Computed values

When CsCl-type VRu is calculated with r2SCAN meta-GGA, the unit cell dimension a is 2.990 Å, the crystallographic density D_x is 9.441 g/cm³, the mean NN distance is 2.590 Å and the V–neighbour distance averaged over the 8 closest atoms is 2.590 Å. As measured, it has a = 2.99 Å (diffraction). When GaAl2P3 in No. 156 (at 8 GPa) is calculated with r2SCAN meta-GGA, the unit cell dimension a is 3.769 Å, the cell parameter along the c axis is 9.227 Å, the crystallographic density D_x is 3.169 g/cm³, the mean NN distance is 2.307 Å, the smallest first-neighbour distance of phosphorus is 2.306 Å and the longest P–neighbour distance in the first coordination sphere is 2.312 Å. When Al2STe2 in No. 44 is calculated with r2SCAN meta-GGA, the unit cell dimension a is 4.146 Å, the b is 12.07 Å, the cell parameter along the c axis is 5.927 Å, the crystallographic density D_x is 3.822 g/cm³, the mean NN distance is 2.379 Å and the Te–neighbour distance averaged over the 3 closest atoms is 2.658 Å. We ran DFT (PBEsol) on Ti5Te in Cmmm (at 8 GPa) and found that its unit cell dimension a is 4.262 Å, its b is 12.57 Å, its cell parameter along the c axis is 3.597 Å, its crystallographic density D_x is 6.325 g/cm³, its mean NN distance is 2.714 Å and its smallest first-neighbour distance of titanium is 2.685 Å. When Ta3ZrW2 in No. 123 (under uniaxial strain of +2% in the [001] direction) is calculated with r2SCAN meta-GGA, the unit cell dimension a is 3.237 Å, the cell parameter along the c axis is 10.39 Å, the crystallographic density D_x is 15.28 g/cm³, the mean NN distance is 2.813 Å, the smallest first-neighbour distance of tantalum is 2.751 Å and the longest Ta–neighbour distance in the first coordination sphere is 3.237 Å. When MnAgZnIn in P4mm (-2.25% uniaxial strain along [110]) is calculated with r2SCAN meta-GGA, the unit cell dimension a is 3.052 Å, the crystallographic density D_x is 8.471 g/cm³, the mean NN distance is 2.713 Å and the mean ε_trans is 0.806 %. When Ta2NbWRu2 in Cmmm (at 10 GPa) is calculated with r2SCAN meta-GGA, the unit cell dimension a is 4.415 Å, the b is 13.39 Å, the cell parameter along the c axis is 3.148 Å, the crystallographic density D_x is 15.01 g/cm³, the mean NN distance is 2.709 Å and the smallest first-neighbour distance of tantalum is 2.708 Å. When Ba2ZrPbO6 in No. 225 (under uniaxial strain of +1% in the [111] direction) is calculated with r2SCAN meta-GGA, the unit cell dimension a is 8.496 Å, the crystallographic density D_x is 7.248 g/cm³, the mean NN distance is 2.275 Å, the smallest first-neighbour distance of barium is 2.991 Å, the longest Ba–neighbour distance in the first coordination sphere is 3.019 Å and the mean ε_trans is -0.270 %. We ran HSE06 hybrid DFT on BeSnPAs in Cc and found that its unit cell dimension a is 7.774 Å, its b is 7.774 Å, its cell parameter along the c axis is 6.738 Å, its crystallographic density D_x is 4.650 g/cm³, its mean NN distance is 2.292 Å and its conventional unit cell angle β is 125.0 deg. We ran r2SCAN meta-GGA on Rb2K2HgP2 in No. 166 and found that its unit cell dimension a is 5.736 Å, its cell parameter along the c axis is 28.08 Å, its crystallographic density D_x is 3.185 g/cm³ and its mean NN distance is 2.981 Å. We ran DFT (PBEsol) on YMn2Ge2 in No. 139 and found that its unit cell dimension a is 3.887 Å, its cell parameter along the c axis is 10.66 Å, its crystallographic density D_x is 7.097 g/cm³, its mean NN distance is 2.517 Å and its Mn–neighbour distance averaged over the 4 closest atoms is 2.388 Å. In experiments on it, a = 3.995, c = 10.886 Å (CeAl2Ga2 type) and the density is 6.63 g/cm³ (ThCr2Si2 type, powder, 293 K, from lattice constants, neutron diffraction). We ran r2SCAN meta-GGA on YBiO2F2 in No. 115 and found that its unit cell dimension a is 3.887 Å, its cell parameter along the c axis is 5.582 Å, its crystallographic density D_x is 7.244 g/cm³ and its mean NN distance is 2.333 Å. When LaZrCo2Si2 in No. 164 (biaxially strained by -1% in the (0001) plane) is calculated with r2SCAN meta-GGA, the unit cell dimension a is 4.107 Å, the cell parameter along the c axis is 7.185 Å, the crystallographic density D_x is 6.396 g/cm³, the mean NN distance is 2.566 Å, the smallest first-neighbour distance of zirconium is 2.613 Å and the longest Zr–neighbour distance in the first coordination sphere is 2.804 Å. We ran HSE06+D3 on TeP2O6F2 in No. 147 (biaxially strained by +0.5% in the (0001) plane) and found that its unit cell dimension a is 5.239 Å, its cell parameter along the c axis is 6.770 Å, its crystallographic density D_x is 3.338 g/cm³, its mean NN distance is 1.574 Å, its smallest first-neighbour distance of tellurium is 2.135 Å and its longest Te–neighbour distance in the first coordination sphere is 2.135 Å. When MgS in No. 136 is calculated with r2SCAN meta-GGA, the unit cell dimension a is 6.809 Å, the cell parameter along the c axis is 4.059 Å, the crystallographic density D_x is 1.989 g/cm³, the mean NN distance is 2.427 Å and the minimum distance from Mg to any other atom is 2.427 Å. In experiments on MgS (Fm-3m), the density is 2.68 g/cm³ (pycnometry). When MgZn2O3 in No. 119 (at 15 GPa) is calculated with r2SCAN meta-GGA, the unit cell dimension a is 3.164 Å, the cell parameter along the c axis is 12.99 Å, the crystallographic density D_x is 5.183 g/cm³, the mean NN distance is 1.913 Å, the smallest first-neighbour distance of zinc is 1.923 Å and the longest Zn–neighbour distance in the first coordination sphere is 1.926 Å. We ran r2SCAN meta-GGA on CrB-type NbB in No. 63 and found that its unit cell dimension a is 3.298 Å, its b is 8.746 Å, its cell parameter along the c axis is 3.167 Å, its crystallographic density D_x is 7.542 g/cm³ and its mean NN distance is 2.146 Å. Measurements on it find a = 3.296, b = 8.722, c = 3.165 Å (polycrystal, 295 K, powder X-ray diffraction, on the paper's own axes) and a density of 7.57 g/cm³ (δ, orthorhombic, theoretical density). We ran HSE06 hybrid DFT on In2Al2SbAs3 in No. 115 (under uniaxial strain of +1.5% in the [001] direction) and found that its unit cell dimension a is 4.222 Å, its cell parameter along the c axis is 12.18 Å, its crystallographic density D_x is 4.822 g/cm³, its mean NN distance is 2.572 Å, its smallest first-neighbour distance of arsenic is 2.503 Å and its longest As–neighbour distance in the first coordination sphere is 2.643 Å. We ran DFT (PBEsol) on Ti2Pt2NiCuAl2 in No. 115 (under uniaxial strain of -1% in the [001] direction) and found that its unit cell dimension a is 4.311 Å, its cell parameter along the c axis is 5.994 Å, its crystallographic density D_x is 9.869 g/cm³, its mean NN distance is 2.616 Å, its smallest first-neighbour distance of nickel is 2.607 Å and its longest Ni–neighbour distance in the first coordination sphere is 2.624 Å. We ran r2SCAN meta-GGA on NbZr2Zn3 in P4/mmm and found that its unit cell dimension a is 3.413 Å, its cell parameter along the c axis is 9.036 Å, its crystallographic density D_x is 7.440 g/cm³, its mean NN distance is 2.812 Å and its Nb–neighbour distance averaged over the 8 closest atoms is 2.773 Å. When GaN is calculated with r2SCAN meta-GGA, the unit cell dimension a is 3.189 Å, the cell parameter along the c axis is 5.194 Å, the crystallographic density D_x is 6.080 g/cm³, the mean NN distance is 1.949 Å and the Ga–neighbour distance averaged over the 4 closest atoms is 1.951 Å. Experiment gives it a = 3.189, c = 5.186 Å (wurtzite, single crystal, 5e+19 carriers per cm³, 298 K, platelets grown at high pressure, high free-electron concentration, X-ray diffraction) and a density of 6.1 g/cm³ (298 K). We ran r2SCAN meta-GGA on Rb2PbCd2Se4 in No. 12 (under uniaxial strain of +3% in the [010] direction) and found that its unit cell dimension a is 16.51 Å, its b is 4.535 Å, its cell parameter along the c axis is 8.158 Å, its crystallographic density D_x is 5.295 g/cm³, its mean NN distance is 2.895 Å and its smallest first-neighbour distance of cadmium is 2.584 Å. When Cs2Pd2PtSe4 in No. 69 (biaxially strained by -1.5% in the (010) plane) is calculated with r2SCAN meta-GGA, the unit cell dimension a is 6.422 Å, the b is 11.50 Å, the cell parameter along the c axis is 14.19 Å, the crystallographic density D_x is 6.274 g/cm³, the mean NN distance is 2.759 Å and the smallest first-neighbour distance of cesium is 3.761 Å. When MgAlGaSnAs4 in I-4 (at 4 GPa) is calculated with HSE06 hybrid DFT, the unit cell dimension a is 5.743 Å, the cell parameter along the c axis is 11.54 Å, the crystallographic density D_x is 4.706 g/cm³, the mean NN distance is 2.463 Å, the smallest first-neighbour distance of tin is 2.566 Å and the longest Sn–neighbour distance in the first coordination sphere is 2.566 Å.